Computed values

monoclinic BaPdIn [C2/m, monoclinic] by r2SCAN => near-Fermi-level density of states (DOS, window half-width ≈ 0.2 eV) 0.624 states/eV per atom
B3 beryllium monosulfide, Bi incorporated on the Be sublattice (Bi_Be), sublattice concentration 1/16 by PBEsol (remark: doubtful: the moment doesn't fit the electron count, so bands are partly filled on this k-mesh) => calculated largest energy gap near the Fermi level 1.572 eV, calculated HOMO-LUMO gap 0.000 eV; vs expt.: undoped BeS (F-43m): band gap = 5.5 eV
monoclinic Cd₂SnBr₆ [C2/m, monoclinic], neutral Br-site vacancy (V_Br) (next to 1 Cd and 2 Sn), supercell size: 36 atoms by r2SCAN => net spin magnetisation per cell 1 μ_B, maximum local spin moment 0.177 μ_B
tetragonal Ti₅Ru₄Pd [P4/mmm, tetragonal], (1 0 1) slab, 9.0 Å thick by r2SCAN => average nearest-neighbor distance ⟨dNN⟩ 2.535 angstrom, extent of the slab's atomic coordinates along the surface normal 8.290 angstrom, smallest interatomic separation 2.361 angstrom
BaIr2BAs [I4mm], (100) surface, 11.9 Å film by LDA => work function Φ 3.93 eV
tetragonal NaAgC₂ [P4/mmm, tetragonal], neutral Ag self-interstitial (Agᵢ), supercell size: 32 atoms by LDA (remark: doubtful) => net spin magnetisation per cell 0.000 μ_B, maximum local spin moment 0.000 μ_B
rhombohedral MgRh₂Bi₄ [R3̄m, rhombohedral], (101̄1) slab, 11.6 Å thick by rev-vdW-DF2 => work function Φ 4.19 eV
ScIn4N5 [Cm], neutral In vacancy (site 4 of 4), 30-atom cell by vdW-DF2 => net spin magnetisation per cell 3 μ_B, maximum local spin moment 0.696 μ_B
hexagonal-diamond germanium [P6₃/mmc, hexagonal], Ru at a substitutional site (Ru_Ge), sublattice concentration 1/48 by LDA => calculated largest energy gap near the Fermi level 0.359 eV, calculated HOMO-LUMO gap 0.359 eV
tetragonal RuPt₂ [I4/mmm, tetragonal], (0 0 1) slab, 11.7 Å thick by WC (remark: doubtful: it includes the strain energy of another functional's geometry) => surface energy σ 1.92 J/m2
monoclinic CaTl₂Br₄ [C2/m, monoclinic] by r2SCAN => V/N 34.7 Å3/atom
tetragonal ZnHfN₂ [I4̄2d, tetragonal], (1 1 0) slab, 6.6 Å thick by HSE06 => calculated minimum direct band gap 2.203 eV
NbS2 [R3m] by HSE06+D3(BJ) => calculated energy band gap 0.00 eV; vs expt.: NbS2 (P63/mmc): band gap = 0 eV (a metal, no gap)
BaZnS2O8 [P-3], neutral O vacancy (4-fold site), 36-atom cell by PBEsol => calculated largest energy gap near the Fermi level 4.633 eV, calculated HOMO-LUMO gap 4.633 eV
trigonal CaYNi₂As₂ [P3̄m1, trigonal], La incorporated on the Ca sublattice (La_Ca), sublattice concentration 1/4 by LDA (remark: doubtful: it includes the strain energy of another functional's geometry) => energy of substitution -0.61 eV
hexagonal Zr₆IrSn₂ [P6̄2m, hexagonal], Pb incorporated on the Sn sublattice (Pb_Sn), sublattice concentration 1/6 by r2SCAN => cell length a 8.033 angstrom, lattice parameter c 3.560 angstrom, avg. dopant–NN distance (9 neighbors) 3.074 angstrom, lattice volume change on a per-atom basis 0.407 %
monoclinic Cd₄Zn₆TeS₃Se₆ [Pm, monoclinic] by PET-OMat-S (machine-learned potential) => V/N 25.5 Å3/atom
NbNi2 [I4/mmm], (001) surface, 3.9 Å film by HSE06 => calculated energy band gap 0.00 eV
MgCdZnSe3 [P63mc], neutral H interstitial, 36-atom cell, from the pure elements by HSE06 (remark: doubtful: it includes the strain energy of another functional's geometry) => defect formation energy 2.52 eV
Ba2Au2Al6Si3 [I4mm], neutral Si vacancy (site 2 of 3), 26-atom cell by r2SCAN => average outward displacement of the defect's nearest neighbors -0.028 angstrom, maximum atomic displacement in the host lattice 0.099 angstrom
monoclinic KBr₂ [C2/m, monoclinic], (0 1 0) slab, 7.4 Å thick by HSE06 => EA 3.42 eV
MgCu5 [C2/m] by PBEsol => near-Fermi-level density of states (DOS, window half-width ≈ 0.2 eV) 0.316 states/eV per atom, isotropic shear modulus μ (Hill approximation) 43.82 GPa, Young's modulus (Voigt–Reuss–Hill average) 118.0 GPa, ν (Hill average) 0.346, speed of sound (longitudinal, polycrystalline) 4.917 km s⁻¹, S-wave velocity of the polycrystalline material 2.383 km s⁻¹
BiRhBr₆, isolated sheet by r²SCAN+D3(BJ) => E_vac − E_VBM 6.68 eV
In4AlP5 [I-4m2], (100) surface, 8.2 Å film by LDA => surface energy σ 0.86 J/m2
RuIr2NiAl4 [P4mm], (110) surface, 6.3 Å film by SOGGA => work function Φ 4.96 eV
Sc6GeSe2S3 [C2/m], Lu substituting for Sc (site 2 of 2), 1 in 18 by r2SCAN => cell length a 6.561 angstrom, lattice constant b 11.37 angstrom, lattice parameter c 6.565 angstrom, avg. dopant–NN distance (6 neighbors) 2.710 angstrom, lattice volume change on a per-atom basis 0.654 %
trigonal Hf₂SnS₄Se₂ [P3m1, trigonal] by MGGAC => calculated largest energy gap near the Fermi level 1.292 eV, calculated HOMO-LUMO gap 1.292 eV
CoPd2 [Immm], (001) surface, 8.1 Å film by BLYP => near-Fermi-level density of states (DOS, window half-width ≈ 0.2 eV) 1.240 states/eV per atom, spin polarization around the Fermi energy -78.87 %, maximum local spin moment 2.011 μ_B
ThSi2-type yttrium disilicide, Pb incorporated on the Y sublattice (Pb_Y), sublattice concentration 1/10 by MACE-MPA-0 (machine-learned potential) (remark: doubtful: it relaxed to a cell whose proportions differ from the given one's by over 8%) => energy of substitution 3.99 eV
monoclinic MgMnIn₄Se₃S₅ [Cm, monoclinic] by PBEsol => V/N 23.1 Å3/atom
Ti2SbTe2 [R-3m], sheet, 2 layers by rVV10 => near-Fermi-level density of states (DOS, window half-width ≈ 0.2 eV) 0.739 states/eV per atom
A15 Mo₃Ir, Pt incorporated on the Ir sublattice (Pt_Ir), sublattice concentration 1/8 by TM => near-Fermi-level density of states (DOS, window half-width ≈ 0.4 eV) 1.090 states/eV per atom